Simulation summary

| Compound | Symmetry | System | Theory | Computed direct gap E_g,dir [eV] | observed |
|---|---|---|---|---|---|
| rock-salt MgTe | - | - | B1WC | 3.067 | MgTe (F-43m): band gap = 3.5 eV (quoted in the Experimental column of Table 1) |
| wurtzite SiGe | - | at 6 GPa | ωB97X | 5.704 | - |
| CuPt-ordered GaAlAs2 | - | - | B1WC | 1.708 | - |
| LaCuO2 | P63/mmc, no. 194 | - | HSE06 | 3.981 | - |